Computed values

PET-OMAD-S (machine-learned potential) run on Au5Ag in P-62m (remark: without LO-TO splitting) finished: highest zone-center phonon frequency = 149 cm-1
r2SCAN meta-GGA run on Ba2CoZnO2Se2 in P3m1, #156, cell parameters taken from Sr2CoZnO2Se2 (remark: without LO-TO splitting) finished: highest zone-center phonon frequency = 660 cm-1
HSE06 hybrid DFT run on Pd4Au3Al in I4/mmm, #139 (remark: without LO-TO splitting) finished: highest zone-center phonon frequency = 221 cm-1
HSE06 hybrid DFT run on Ni2BiPO7 in Cm, #8, cell parameters taken from Ni2VPO7 (remark: without LO-TO splitting) finished: highest zone-center phonon frequency = 1204 cm-1
DFT-LDA run on cubic lead titanate (remark: without LO-TO splitting) finished: highest zone-center phonon frequency = 509 cm-1; vs measured: PbTiO3 (tetragonal perovskite, P4mm): highest zone-centre phonon 626.8 cm⁻¹ (ceramic, 300 K, unpolarised Raman)
PET-OMat-S (machine-learned potential) run on Ti2AgZn in I4/mmm, #139 (remark: without LO-TO splitting) finished: highest zone-center phonon frequency = 215 cm-1
SevenNet-0 (machine-learned potential) run on Ti2ZnSi in P4/mmm, #123 (remark: without LO-TO splitting) finished: highest zone-center phonon frequency = 434 cm-1
DFT (PBEsol) run on GaIn4P2As3 in Imm2 (remark: without LO-TO splitting) finished: highest zone-center phonon frequency = 321 cm-1